Computed values

| Crystal | Symmetry | System | experiment | Theory | Remark | Result |
|---|---|---|---|---|---|---|
| GeO$_{4}$Si | No. 82 | - | - | GGA-PBE | without LO-TO splitting | highest optical phonon frequency at Γ 946 cm^-1 |
| AlLaO$_{6}$Sb$_{2}$ | No. 146 | at 7.5 gigapascals | - | HSE06@PBE | - | calculated electronic band gap 3.65 eV |
| rock salt cesium chloride | - | - | CsCl (Pm-3m): band gap 8.4 eV (approximate, exciton absorption not clearly separated, optical absorption) | HSE06@PBE | - | calculated smallest direct gap 6.116 eV |
| hexagonal barium titanate | - | uniaxially strained by -2% along [1$\bar{1}$00] | unstrained BaTiO3 (P63/mmc): volume 13.21 Å³/atom (296 K, diffraction) | rigid-ion Morse (force field) | - | average volume per atom 13.2 Å^3/atom |
| Fe4Co3Pt | Cmmm | - | - | GGA-PBEsol | doubtful: it includes the strain energy of another functional's geometry | enthalpy of formation 0.00 eV/atom |
| B$_{2}$Co$_{5}$Si | No. 140 | - | - | GGA-PBE | - | average volume per atom 9.4 Å^3/atom |
| MoWS4 | P-6m2 | +2% biaxial strain in the (0001) plane | - | GFN1-xTB (tight binding) | doubtful: it relaxed to a cell whose proportions differ from the given one's by over 8%; without LO-TO splitting | highest optical phonon frequency at Γ 431 cm^-1 |
| STe$_{3}$Zn$_{4}$ | No. 8 | uniaxially strained by +3% along [010] | - | GGA-PBEsol | - | maximum distance from S to its first-shell neighbors 2.478 Å; mean transverse strain ε$_{trans}$ -0.879 % |
| calcium iodide | No. 58 | - | - | GGA-PBEsol | - | isotropic shear modulus μ (Hill approximation) 8.55 GPa; Hill-averaged Young's modulus 22.25 GPa; polycrystalline Poisson's ratio ν (Hill average) 0.301; speed of sound (longitudinal, polycrystalline) 2.711 km s⁻¹; polycrystalline transverse sound velocity 1.446 km s⁻¹ |
| lead nickel tungstate | No. 225 | uniaxially strained by +2% along [001] | - | GGA-PBEsol | - | magnetization M 0.20 μB per atom |
| L12 Pt$_{3}$Ti | No. 221 | - | volume 14.80 Å³/atom (diffraction) | MEAM (force field) | - | average volume per atom 15.3 Å^3/atom |
| O$_{6}$Si$_{2}$SrZn | No. 15 | - | - | rigid-ion Morse (force field) | - | isotropic shear modulus μ (Hill approximation) 56.78 GPa; Hill-averaged Young's modulus 145.3 GPa; polycrystalline Poisson's ratio ν (Hill average) 0.279; speed of sound (longitudinal, polycrystalline) 6.546 km s⁻¹; polycrystalline transverse sound velocity 3.623 km s⁻¹; Debye temperature derived from elastic moduli 529.1 K |
| PbAl2ZrO6 | P4/mmm | at 4 GPa | - | GGA-PBE | - | average volume per atom 10.3 Å^3/atom |
| CaCdAsI | Pmm2 | at 1 GPa | - | AM05 | doubtful | hole effective mass (harmonic mean over directions) 1.863 m₀ |
| CuIn | No. 166 | - | - | optB88-vdW | doubtful: it includes the strain energy of another functional's geometry | enthalpy of formation 0.18 eV/atom |
| GePt$_{2}$SiTi$_{2}$ | No. 115 | - | - | GGA-PBEsol | - | enthalpy of formation -0.94 eV/atom |
| CsCl-type lithium auride | No. 221 | - | - | r²SCAN | - | D$_{calc}$ 11.60 g/cc |
| BiPt$_{2}$SbY$_{2}$ | No. 160 | - | - | GGA-PBE | - | enthalpy of formation -1.13 eV/atom |
| AsGaInP | No. 115 | biaxially strained by -3.6% in the (110) plane | - | GFN1-xTB (tight binding) | - | strain-induced change in total energy 17.93 meV/atom; average of the two in-plane principal stresses (tension taken as positive) -3.407 GPa |
| silicon | No. 12 | - | Si (Fd-3m): shear modulus 66.5 GPa, Poisson's ratio 0.23 (substrate), longitudinal speed of sound 9.05 km/s; Si (diamond, Fd-3m): Knoop hardness 1150 kgf/mm², or 11.28 GPa (300 K); Si (phase not stated): Young's modulus 160 GPa (polycrystal, microscale structure) | GFN1-xTB (tight binding) | - | isotropic shear modulus μ (Hill approximation) 39.73 GPa; Hill-averaged Young's modulus 100.8 GPa; polycrystalline Poisson's ratio ν (Hill average) 0.269; calculated Vickers hardness (empirical relation) 6.000 GPa; speed of sound (longitudinal, polycrystalline) 7.847 km s⁻¹ |
| Ga3B3N5Sb | P3m1 | - | - | r²SCAN+rVV10 | - | D$_{calc}$ 5.658 g/cc; average distance from each atom to its closest neighbor 1.744 Å; unit cell dimension a 2.864 Å; c-axis length 17.91 Å; mean radius of the first coordination shell around the antimony site 2.651 Å |
| SrSnTe3 | P63/mmc | - | - | rSCAN | - | average DOS within approximately ±0.2 eV of the Fermi level 0.644 states/eV per atom |
| 1T-chromium diselenide | - | +3% equibiaxial strain in (0001), other strain components zero | - | rev-vdW-DF2 | - | magnetization M 0.75 μB per atom |
| Br$_{3}$Cl$_{3}$Y$_{2}$ | No. 6 | - | - | GGA-PBEsol | - | average volume per atom 27.9 Å^3/atom |